DFT results

* Mg2Pb in Fm-3m, on the r2SCAN structure: G0W0 from r²SCAN calculated smallest direct band-gap energy E_g,dir 0.77 eV
* magnesium chromite in Fd3̄m: PBE+D3 calculated smallest direct band-gap energy E_g,dir 1.79 eV; vs experiment: MgCr2O4 (Fd-3m): band gap = 2.98 eV (nanostructure)
* CsPbI₂Br in Pnma: vdW-DF3-opt2 calculated smallest direct band-gap energy E_g,dir 1.85 eV
* yttrium aluminum garnet (YAG), r2SCAN-optimized structure: G0W0 from PBE calculated smallest direct band-gap energy E_g,dir 7.16 eV; vs experiment: band gap = 6.5 eV
* marcasite-type ruthenium diantimonide in Pnnm, r2SCAN-optimized structure: HSE06 with spin-orbit coupling calculated smallest direct band-gap energy E_g,dir 0.91 eV; vs experiment: smallest direct gap = 0.79 eV (orthorhombic marcasite-type, single crystal, along c, infrared reflectivity)
* bismuthinite (Bi2S3) in Pnma, on the r2SCAN+rVV10 structure: LAK calculated smallest direct band-gap energy E_g,dir 1.97 eV; vs experiment: Bi2S3 (Pnma): smallest direct gap = 1.7 eV (electrodeposited film)
* cubic perovskite potassium manganese fluoride: r²SCANh calculated smallest direct band-gap energy E_g,dir 4.66 eV
* Na2ZnGe2Se6 in I4/mcm, on the r2SCAN+rVV10 structure: HSE06 calculated smallest direct band-gap energy E_g,dir 2.38 eV
* Ba2CuTeO6 in C2/m: HSE06+D3 calculated smallest direct band-gap energy E_g,dir 3.55 eV
* Na₂ZnSn₂S₆ in Fdd2, structure relaxed with r2SCAN+rVV10: HISS calculated smallest direct band-gap energy E_g,dir 3.32 eV; vs experiment: band gap = 2.71 eV (orthorhombic)
* rock-salt manganese(II) oxide in Fm3̄m: r²SCANh calculated smallest direct band-gap energy E_g,dir 3.37 eV
* Ca3Fe2Si3O12 in Ia-3d: r²SCANh calculated smallest direct band-gap energy E_g,dir 3.42 eV
* rock-salt nickel(II) oxide: PBE calculated smallest direct band-gap energy E_g,dir 1.11 eV; vs experiment: NiO (R-3m): band gap = 3.5 eV (4 K, optical reflectivity)
* rubidium tetrachloroaurate in C2/c, structure relaxed with r2SCAN+rVV10: G0W0 from r²SCAN calculated smallest direct band-gap energy E_g,dir 4.44 eV
* beta-silver molybdate: BLYP calculated smallest direct band-gap energy E_g,dir 1.98 eV; vs experiment: optical gap = 3.38 eV (the highest of five samples, the lowest being 3.30 eV, at an unstated temperature, by diffuse reflectance, on a powder)
* monoclinic germanium phosphide: HSE06+D3 calculated smallest direct band-gap energy E_g,dir 0.83 eV; vs experiment: band gap = 0.9 eV
* In₄(P₂S₆)₃ in P2₁/c, structure relaxed with r2SCAN+rVV10: DD-r²SCANH with spin-orbit coupling calculated smallest direct band-gap energy E_g,dir 3.09 eV
* cadmium tin phosphide chalcopyrite, structure relaxed with r2SCAN+rVV10: evGW0 calculated smallest direct band-gap energy E_g,dir 1.23 eV; vs experiment: band gap = 1.16 eV (chalcopyrite)
* sylvanite (AgAuTe₄): HSE06 calculated smallest direct band-gap energy E_g,dir 0.87 eV
* Sr₃Cu₂Sc₂O₅S₂ in I4/mmm, r2SCAN-optimized structure: HSE06 with spin-orbit coupling calculated smallest direct band-gap energy E_g,dir 3.09 eV; vs experiment: band gap = 3.14 eV (undoped)
* Ag₂Nb(S₂)(P₂S₆) in Pnma: r²SCAN0 calculated smallest direct band-gap energy E_g,dir 3.67 eV
* Li2CdGeS4 in Pmn21, on the r2SCAN structure: G0W0 from r²SCAN calculated smallest direct band-gap energy E_g,dir 4.09 eV; vs experiment: band gap = 3.15 eV
* ilmenite nickel(II) titanate in R3̄: revTPSS calculated smallest direct band-gap energy E_g,dir 1.64 eV
* niningerite (magnesium sulfide): HSE06+D3 calculated smallest direct band-gap energy E_g,dir 5.28 eV
* tetragonal strontium carbide in I4/mmm: r²SCAN0 calculated smallest direct band-gap energy E_g,dir 4.77 eV
* marcasite-type ruthenium diphosphide, r2SCAN-optimized structure: G0W0 from r²SCAN calculated smallest direct band-gap energy E_g,dir 1.39 eV
* Cs₂In₂(Te₄O₁₀)(TeO₃)₂ in P1̄: vdW-DF3-opt2 calculated smallest direct band-gap energy E_g,dir 2.96 eV
* antigorite (Mg₄₈Si₃₄O₈₅(OH)₆₂): r²SCANh calculated smallest direct band-gap energy E_g,dir 6.08 eV
* strontium gallate in P2₁/c: HSEsol calculated smallest direct band-gap energy E_g,dir 4.96 eV
* Cs2TeI6 in Fm-3m, on the r2SCAN+rVV10 structure: B3LYP calculated smallest direct band-gap energy E_g,dir 2.52 eV
* K4Nb6O17 in Pna21, on the r2SCAN structure: PBE0 calculated smallest direct band-gap energy E_g,dir 5.08 eV; vs experiment: band gap = 3.5 eV (layered)
* α-MoO3 in Pnma, on the r2SCAN+rVV10 structure: HLE17 calculated smallest direct band-gap energy E_g,dir 2.93 eV; vs experiment: MoO3 (orthorhombic alpha-MoO3, Pnma): smallest direct gap = 3.2 eV (nanostructure, diffuse reflectance spectroscopy)